Calculated properties

Calculations on double perovskite La2MgGeO6 with r²SCAN yield a volume of 11.7 Å³ per atom. Calculations on the (141) surface of Mn2FeB4 in Immm with r²SCAN yield a surface energy of 2.27 J/m². Calculations on RbKFe2Si2O8 in P21 with a learned potential, harmonic, on a structure that the potential relaxed and DFT didn't yield a lowest optical phonon at Γ (negative if imaginary) by a learned potential of 47 cm⁻¹, a highest phonon at Γ without the LO shift by a learned potential of 1018 cm⁻¹, a lowest phonon among the waves that double the cell (negative if imaginary) by a learned potential of 41 cm⁻¹, a most imaginary phonon (negative, or 0 if there is none) by a learned potential of 0 cm⁻¹, a top of the phonon spectrum by a learned potential of 1030 cm⁻¹ and a mean phonon frequency by a learned potential of 409 cm⁻¹. Calculations on Ni2Ir in Cmcm with r²SCAN yield a density of 14.32 g/cm³, an energy above competing phases of 29 meV/atom, a cohesive energy of 5.46 eV/atom and a states at Fermi level of 0.83 per eV per atom. Calculations on the (40-1) facet of Sc2S3 in No. 12 with r²SCAN (remark: perhaps lowered by a distortion) yield a surface energy of 0.40 J/m². Calculations on DyCu4Ag in F-43m with GGA-PBEsol yield a density of 10.08 g/cm³ and a states at Fermi level of 0.53 per eV per atom. Calculations on Pt4HgZn3 in No. 123 with GGA-PBEsol yield a resistivity at 300 K of 3.9 μΩ cm. With r²SCAN, we obtain for CaCeN2 in No. 166 a net magnetic moment of 0.00 μB per atom. Calculations on LuHfTaO3 in P-6 with HSE yield a theoretical band gap of 0.40 eV. Calculations on beta-SiC with r²SCAN yield a lattice thermal conductivity in its best direction at 300 K by the Boltzmann equation in r2SCAN of 491.53 W/(m K) and a rise in the lattice thermal conductivity in r2SCAN at 300 K with one isotope of each element of 16.3 %. With Boltzmann equation in PET-MAD, on a structure that the potential relaxed and DFT didn't, we obtain for TiSiO4 in I41/amd (temperature: 300) a mean lattice thermal conductivity at 300 K by the Boltzmann equation in a learned potential of 10.24 W/(m K), a lattice thermal conductivity in its best direction at 300 K by the Boltzmann equation in a learned potential of 10.28 W/(m K), a lattice thermal conductivity in its worst direction at 300 K by the Boltzmann equation in a learned potential of 10.16 W/(m K), a ratio of the best direction's lattice thermal conductivity to the worst's at 300 K by the Boltzmann equation in a learned potential of 1.01, a mean lattice thermal conductivity with one isotope of each element at 300 K by the Boltzmann equation in a learned potential of 10.31 W/(m K) and a mean width of the phonons, as a share of their frequency, at 300 K by the Boltzmann equation in a learned potential of 1.72 %. Calculations on VO in No. 148 with r²SCAN yield a volume of 10.3 Å³ per atom. In the lab, VO (Fm-3m) shows a volume of 8.57 Å³/atom (diffraction). With r2SCAN+rVV10, we obtain for MgInAlS4 in No. 82 a formation energy of -1.20 eV per atom. With Boltzmann equation in r2SCAN+rVV10, with Zn's mass set to 24.3, we obtain for ZnSnN2 in No. 115 (temperature: 300, mass of: Zn, mass: 24.3) a mean lattice thermal conductivity at 300 K by the Boltzmann equation in r2SCAN, with one element's mass changed of 79.61 W/(m K), a lattice thermal conductivity in its best direction at 300 K by the Boltzmann equation in r2SCAN, with one element's mass changed of 87.67 W/(m K), a lattice thermal conductivity in its worst direction at 300 K by the Boltzmann equation in r2SCAN, with one element's mass changed of 63.49 W/(m K), a ratio of the best direction's lattice thermal conductivity to the worst's at 300 K by the Boltzmann equation in r2SCAN, with one element's mass changed of 1.38, a mean lattice thermal conductivity with one isotope of each element at 300 K by the Boltzmann equation in r2SCAN, with one element's mass changed of 95.10 W/(m K) and a mean width of the phonons, as a share of their frequency, at 300 K by the Boltzmann equation in r2SCAN, with one element's mass changed of 0.51 %. With r²SCAN, we obtain for Ge31Si in P-42m a bulk modulus of 72 GPa. Calculations on GaAl3O6 in No. 2 with r²SCAN yield a net magnetic moment of 0.00 μB per atom.